Calculated properties

- M'-YTaO4 [P2/c]: SevenNet-l3i5 (machine-learned potential) mean atomic volume 13 Å3/atom [experiment: volume = 12.25 Å³/atom (diffraction)]
- TiSn3S8 [R-3m, no. 166], biaxial ε∥ = +2.25%, (0001) plane: SevenNet-l3i5 (machine-learned potential) mean atomic volume 24 Å3/atom
- CuPt-type InAlP2, biaxial ε∥ = -1.2%, (0001) plane: DFT (PBEsol) mean atomic volume 22 Å3/atom
- BaSrRu2O6 [Amm2, no. 38], +1.6% strain applied along the [100] axis: SevenNet-l3i5 (machine-learned potential) mean atomic volume 13 Å3/atom
- PtCd2 [Fm-3m]: DFT (PBE) mean atomic volume 22 Å3/atom
- Li4Au3Cu3Ge2 [Cm], +2.4% biaxial strain in the (010) plane: DFT (PBE) mean atomic volume 17 Å3/atom
- Nb6WC2N5 [P3m1, no. 156], biaxial ε∥ = +0.5%, (0001) plane: DFT (PBEsol) mean atomic volume 11 Å3/atom
- Zr2S2SeTe [P3m1]: vdW-DF mean atomic volume 28 Å3/atom
- Ag3NbS4 [P-43m, no. 215]: DFT-LDA mean atomic volume 25 Å3/atom
- GeSb2Se4 [I-4m2, no. 119]: PET-OMAD-S (machine-learned potential) mean atomic volume 25 Å3/atom
- L12 Fe3Ga [Pm-3m, no. 221]: MACE-MPA-0 (machine-learned potential) mean atomic volume 12 Å3/atom [experiment: volume = 12.45 Å³/atom (diffraction)]
- BaCaHf2O6 [Pmm2, no. 25]: DFT (PBEsol) mean atomic volume 14 Å3/atom
- PtPdSi [F-43m], +3% uniaxial strain along [001]: PET-MAD-S 1.6 (machine-learned potential) mean atomic volume 15 Å3/atom
- MgZn2O3 [Imm2], +1.6% biaxial strain in the (001) plane: DFT-LDA mean atomic volume 12 Å3/atom
- NbAl5 [P6_322, no. 182]: AM05 mean atomic volume 16 Å3/atom
- HfZr2Se6 [C2/m, no. 12], +1.6% strain applied along the [100] axis: PBE+D3(BJ) mean atomic volume 25 Å3/atom
- marcasite-type iron diselenide, -1.5% strain applied along the [001] axis: DFT-LDA (remark: doubtful) mean atomic volume 16 Å3/atom [experiment: unstrained FeSe2 (Pnnm): volume = 16.58 Å³/atom (diffraction)]
- W (tungsten): DFT (PBE) mean atomic volume 16 Å3/atom [experiment: volume = 15.85 Å³/atom (298 K, diffraction)]
- Zn6S5Se [P3m1]: PBE+D3(BJ) mean atomic volume 20 Å3/atom
- Li4ZrTiSi2O10 [P4mm, no. 99], biaxial ε∥ = -1.2%, (001) plane: PET-OMat-S (machine-learned potential) mean atomic volume 11 Å3/atom
- MnPt2CoB2 [Cm, no. 8], biaxial ε∥ = +1.2%, (001) plane: DFT (PBEsol) mean atomic volume 11 Å3/atom
- PbCdSeTe [R3m]: r²SCAN+rVV10+SOC mean atomic volume 35 Å3/atom
- Sr2TiRuO6 [I4/m, no. 87], biaxial ε∥ = +0.8%, (001) plane: SevenNet-0 (machine-learned potential) mean atomic volume 12 Å3/atom
- MgZn3O4 [P3m1, no. 156]: DFT (r2SCAN) mean atomic volume 12 Å3/atom
- BiSb3Se3Te3 [R3m], at 6 GPa: r²SCAN+D3(BJ) mean atomic volume 27 Å3/atom
- La3Sc [Imm2], -1.2% uniaxial strain along [010]: DFT (PBEsol) mean atomic volume 31 Å3/atom
- Ta2SiN [P4/mmm, no. 123]: DFT (PBE) mean atomic volume 14 Å3/atom
- NiS [Fm-3m]: DFT (PBEsol) mean atomic volume 13 Å3/atom [experiment: NiS (R3m): volume = 13.96 Å³/atom (diffraction)]
- CdZnSSe [R3m, no. 160]: PET-MAD-S 1.6 (machine-learned potential) mean atomic volume 24 Å3/atom
- MoNi2Sn [Fm-3m, no. 225], biaxial ε∥ = +0.5%, (001) plane: MACE-MPA-0 (machine-learned potential) mean atomic volume 14 Å3/atom
- eta-Hf3N2 [R-3m], +1% uniaxial strain along [0001]: MACE-MPA-0 (machine-learned potential) mean atomic volume 14 Å3/atom
- Mg2Zn [I4/mmm, no. 139]: DFT (PBE) mean atomic volume 20 Å3/atom